First-principles data

formula; symmetry; system; observed; method; remark; calculated VBM–CBM gap [eV]
C₁₀H₁₆N₂O₂; No. 2; under 0.5 GPa pressure; -; HISS; -; 4.52
ReW₂MoSe₈; No. 44; -; -; rev-vdW-DF2; -; 0.00
Bi2GeO5; Cmc21; -3.6% uniaxial strain along [010]; Bi2GeO5 (orthorhombic, Cmc21): optical gap 3.35 eV (powder, nanostructure, from absorption edge near 370 nm, nanosheet microflowers, UV-vis diffuse reflectance); PBE0-1/3; -; 5.25
Ge₂Bi₂S₅; No. 164; under biaxial strain of +2.4% in the (0001) plane, other dimensions fixed; -; HSE06; -; 0.91
Sn₂H₂Cl₄; No. 14; +2% equibiaxial strain in (001); -; HSE06; -; 4.37
Ge₃Cl₄Br₂; No. 164; -; -; HSE06; -; 3.27
CaSc₂Ni; No. 123; -; -; r2SCAN; -; 0.00
Sb₃Ga₃N₅As; No. 156; -0.5% equibiaxial strain in (0001); -; r2SCAN+D3(BJ); -; 0.00
InGaAs₂; No. 65; at the lattice parameters of InGaSb₂; Ga0.5In0.5As (alloy): band gap 0.8 eV (polycrystal, 100 K, direct, n = 5e16 to 2.5e18 cm-3, photoconductivity); PBEsol; -; 0.00
Ca₂TiSnO₆; No. 225; -; -; HSEsol; -; 4.84
CH₄N₂Se; No. 62; at the lattice parameters of CH₄N₂S; -; OFR2; -; 3.05
C₆H₆O₇; No. 19; under 2 GPa pressure; -; evGW@r2SCAN; -; 8.77
PtN₂; No. 205; +1.6% equibiaxial strain in (001); -; WC; -; 1.41
InAlPAs; No. 8; -; -; GW (G₀W₀@r2SCAN); -; 1.98
ZrAgSn; No. 189; -; -; LDA; -; 0.00
FePt3Ni12; P4/mmm; at 8 GPa; -; MGGAC; -; 0.00
CCl3F3Si; C2/m; +2.4% uniaxial strain along [100], other dimensions held; -; r2SCAN+D3(BJ)-ATM; -; 6.86
Mo₂Nb₂CN; No. 156; -; -; HSE06; -; 0.00
PdInSb₄; No. 123; at the lattice parameters of PdAgSb₄; -; TM; -; 0.00
GaAl₄N₂P₃; No. 160; -; -; PBEsol; -; 0.00
CaVIrGe₂; No. 119; -; -; PBEsol+DMFT; -; 0.00
W₃Ti₂Si₂C₇; No. 160; under 3 GPa pressure; -; BEEF-vdW; -; 0.00
A15 V₃Si; -; -1.5% uniaxial strain parallel to [111]; unstrained V3Si (Pm-3n): band gap 0 eV (a metal, no gap); optB86b-vdW; -; 0.00
As2S2Se; R3m; -; As2S2Se (amorphous): optical gap 2.1 eV; r2SCAN+D3(BJ); -; 0.87
RbCaH3; Pm-3m; -; -; AK13; -; 6.01
Ba₃HfZr₂As₆; No. 12; at the lattice parameters of Ba₃HfZr₂P₆; -; HSE06; -; 0.00
Xe; No. 225; under 4 GPa pressure; Xe (solid) at ambient pressure: band gap 9.28 eV (Wannier exciton series limit, exciton absorption spectra); evGW0@r2SCAN; -; 9.40
MoZrSeTe3; P3m1; +1.5% shear strain between [11-20] and [0001]; -; HSE06; -; 0.00
CGe₈Si₃; No. 156; -; -; WC; -; 0.00
In₂Ga₂SSe₅; No. 164; -; -; PBEsol+D3; -; 0.00
Pt₃PdNi₄; No. 25; -; -; PBEsol+DMFT; -; 0.00
TaMnIr₂; No. 47; under 2 GPa pressure; -; PBEsol+DMFT; not the ground state; 0.00